Computed values

At the rSCAN level, TiGe2 (space group P21/m) (remark: doubtful: the average over energy may be far from the value at the Fermi level itself, and can even change the other way) shows a N(E) within ~0.4 eV of E$_{F}$ of 0.365 states/eV per atom.
According to DFT-PBEsol, Nb$_{2}$CN (space group Imm2, no. 44) (remark: doubtful: it relaxed to a cell whose proportions differ from the given one's by over 8%) has a N(E) within ~0.4 eV of E$_{F}$ of 0.492 states/eV per atom, a modulus of rigidity (Hill average) of 182.5 GPa, an isotropic Young's modulus in the Voigt–Reuss–Hill (VRH) scheme of 458.0 GPa, an energy relative to the composition-weighted average of NbN and NbC in their P-6m2 forms of -37.04 meV/atom, a Hill-averaged Poisson ratio of 0.255 and a longitudinal sound velocity v$_{l}$ (polycrystalline) of 8.307 km s⁻¹.
At the r2SCAN+rVV10 level, a neutral Ni monovacancy (V$_{\mathrm{Ni}}$) in Hf$_{2}$TiNi$_{4}$Si$_{4}$ (space group Immm, no. 71) (33-site supercell) shows a N(E) within ~0.4 eV of E$_{F}$ of 0.395 states/eV per atom.
According to optB88-vdW, Y at the Pt position (Y$_{\mathrm{Pt}}$) in Pt$_{2}$Al$_{3}$ (space group P-3m1, no. 164) (on 1 of 12 sublattice sites) has a N(E) within ~0.4 eV of E$_{F}$ of 0.218 states/eV per atom.
According to vdW-DF2, Ga at the B position (Ga$_{\mathrm{B}}$) in Hf$_{2}$Ru$_{6}$B (space group Fm-3m, no. 225) (on 1 of 4 sublattice sites) has a N(E) within ~0.4 eV of E$_{F}$ of 1.181 states/eV per atom.
At the vdW-DF2 level, Ta at the Ba position (Ta$_{\mathrm{Ba}}$) in trigonal barium disilicide (on 1 of 9 sublattice sites) shows a N(E) within ~0.4 eV of E$_{F}$ of 0.365 states/eV per atom.
According to PBEsol+SOC, Co$_{2}$FeSi (space group Pm-3m, no. 221) has a N(E) within ~0.4 eV of E$_{F}$ of 0.879 states/eV per atom, a largest local magnetic moment (spin contribution) of 2.755 μ_B and a largest orbital moment magnitude on any atom of 0.074 μ_B. In the lab, Co2FeSi (L2_1 full Heusler, Fm-3m) shows an ordered moment of 2.6 μB (for Fe, 300 K, XMCD at L2).
At the r2SCAN+rVV10 level, Ga at the Sn position (Ga$_{\mathrm{Sn}}$) in TaSnS$_{3}$Se (space group P3m1, no. 156) (on 1 of 4 sublattice sites) shows a N(E) within ~0.4 eV of E$_{F}$ of 0.354 states/eV per atom.
At the GAM level, SrYSb (space group I4/mmm, no. 139) shows a N(E) within ~0.4 eV of E$_{F}$ of 1.008 states/eV per atom, a modulus of rigidity (Hill average) of 20.45 GPa, an isotropic Young's modulus in the Voigt–Reuss–Hill (VRH) scheme of 51.19 GPa, a C$_{11}$ of 55.86 GPa, a C$_{12}$ of 25.98 GPa and a C$_{13}$ of 21.48 GPa.
At the DFT-HSE06 level, Ba$_{2}$Ir$_{2}$SO$_{3}$ (space group Pm, no. 6) shows a N(E) within ~0.4 eV of E$_{F}$ of 0.284 states/eV per atom.
According to DFT (LDA), Ag at the Pd position (Ag$_{\mathrm{Pd}}$) (site 3 of 5) in Pd$_{12}$Au$_{3}$Bi (space group P4/mmm, no. 123) (on 1 of 24 sublattice sites) has a N(E) within ~0.4 eV of E$_{F}$ of 1.052 states/eV per atom.
According to DFT-r2SCAN, Ge at the Ga position (Ge$_{\mathrm{Ga}}$) in Ti$_{3}$GaCN (space group P-3m1, no. 164) (on 1 of 8 sublattice sites) has a N(E) within ~0.4 eV of E$_{F}$ of 0.391 states/eV per atom.
According to DFT-PBEsol, Cu at the Ni position (Cu$_{\mathrm{Ni}}$) (4-fold site) in Sr$_{2}$RhNi$_{3}$Sb$_{4}$ (space group C222, no. 21) (on 1 of 9 sublattice sites) has a N(E) within ~0.4 eV of E$_{F}$ of 0.584 states/eV per atom.
At the DFT-PBEsol level, C14 Be$_{2}$W shows a N(E) within ~0.4 eV of E$_{F}$ of 0.246 states/eV per atom.
According to r2SCAN+SOC, TiMo$_{7}$ (space group R-3m, no. 166) has a N(E) within ~0.4 eV of E$_{F}$ of 0.506 states/eV per atom.
According to DFT-r2SCAN, PtCoGe (space group P3m1) (remark: doubtful: it relaxed to a cell whose proportions differ from the given one's by over 8%) has a N(E) within ~0.4 eV of E$_{F}$ of 0.489 states/eV per atom, a spin polarisation of the electronic states near the Fermi level of -35.45 % and a largest local magnetic moment (spin contribution) of 1.703 μ_B.
At the DFT-PBEsol level, LiCu$_{6}$Al (space group Amm2, no. 38) shows a N(E) within ~0.4 eV of E$_{F}$ of 0.269 states/eV per atom.
According to DFT-HSE06, a neutral Zr vacancy in HfZr2Ti2N5 (space group Immm) (50-atom cell) has a N(E) within ~0.4 eV of E$_{F}$ of 0.287 states/eV per atom.
According to DFT-r2SCAN, Ta$_{4}$VCrFe$_{2}$ (space group P4/mmm, no. 123) has a N(E) within ~0.4 eV of E$_{F}$ of 0.782 states/eV per atom, a spin polarisation of the electronic states near the Fermi level of -0.25 % and a largest local magnetic moment (spin contribution) of 1.444 μ_B.
According to MVS, Ti at the Zr position (Ti$_{\mathrm{Zr}}$) in Zr$_{2}$AgSe$_{4}$ (space group I4$_{1}$/amd, no. 141) (on 1 of 8 sublattice sites) has a N(E) within ~0.4 eV of E$_{F}$ of 0.435 states/eV per atom, a spin polarisation of the electronic states near the Fermi level of 19.39 %, a net spin magnetisation per cell of 2.028 μ_B and a largest local magnetic moment (spin contribution) of 0.992 μ_B.
At the DFT-r2SCAN level, a neutral Mg interstitial in Ca2MgNi4Sb3 (space group P-4m2) (30-atom cell) shows a N(E) within ~0.4 eV of E$_{F}$ of 0.442 states/eV per atom.
At the DFT-PBEsol level, Li at the Co position (Li$_{\mathrm{Co}}$) in L21 Co$_{2}$FeAl (x_Li = 6.25%) shows a N(E) within ~0.4 eV of E$_{F}$ of 0.471 states/eV per atom, a spin polarisation of the electronic states near the Fermi level of -10.27 %, a net spin magnetisation per cell of 37.7 μ_B and a largest local magnetic moment (spin contribution) of 2.681 μ_B.
At the DFT (LDA) level, Ge at the C position (Ge$_{\mathrm{C}}$) in B$_{6}$C (space group R-3m, no. 166) (on 1 of 8 sublattice sites) shows a N(E) within ~0.4 eV of E$_{F}$ of 0.126 states/eV per atom.
At the BEEF-vdW level, a neutral Ru-on-vanadium antisite defect (Ru$_{\mathrm{V}}$) (site 1 of 2) in V$_{2}$Ru$_{3}$Ir$_{3}$ (space group Pm, no. 6) (32-site supercell) shows a N(E) within ~0.4 eV of E$_{F}$ of 0.862 states/eV per atom.
According to SG4, Ba3Sr2In4 (space group P-3m1) has a N(E) within ~0.4 eV of E$_{F}$ of 0.769 states/eV per atom.
At the DFT-HSE06 level, As at the Si position (As$_{\mathrm{Si}}$) in monoclinic Pt$_{3}$Si (on 1 of 8 sublattice sites) shows a N(E) within ~0.4 eV of E$_{F}$ of 0.215 states/eV per atom.
At the r2SCAN+SOC level, vanadium at the Hf position (next to 3 N) in Hf$_{3}$Zr$_{3}$CN$_{3}$ (space group Cm, no. 8) (on 1 of 9 sublattice sites) shows a N(E) within ~0.4 eV of E$_{F}$ of 0.447 states/eV per atom.
At the r2SCAN-L level, neutral interstitial H (H$_{\mathrm{i}}$) in Pd$_{2}$AuIn (space group P4/mmm, no. 123) (32-site supercell) shows a N(E) within ~0.4 eV of E$_{F}$ of 0.213 states/eV per atom.
At the DFT-r2SCAN level, neutral interstitial O (O$_{\mathrm{i}}$) in MnAu$_{2}$Al (space group P6$_{3}$/mmc, no. 194) (32-site supercell) shows a N(E) within ~0.4 eV of E$_{F}$ of 0.263 states/eV per atom, a spin polarisation of the electronic states near the Fermi level of 4.91 % and a largest local magnetic moment (spin contribution) of 4.406 μ_B.
At the HSE06+D3(BJ) level, NbMoS$_{2}$Se$_{2}$ (space group Pmm2, no. 25) shows a N(E) within ~0.4 eV of E$_{F}$ of 0.333 states/eV per atom.
At the DFT-r2SCAN level, Hf at the Nb position (Hf$_{\mathrm{Nb}}$) in ordered Ta$_{0.8}$Nb$_{0.2}$W (space group P4/mmm, no. 123) (on 1 of 4 sublattice sites) shows a N(E) within ~0.4 eV of E$_{F}$ of 0.771 states/eV per atom.
At the HSE06+D3(BJ) level, Bi at the Ta position (Bi$_{\mathrm{Ta}}$) in Zr$_{3}$TaS$_{8}$ (space group R-3m, no. 166) (on 1 of 4 sublattice sites) shows a N(E) within ~0.4 eV of E$_{F}$ of 0.188 states/eV per atom.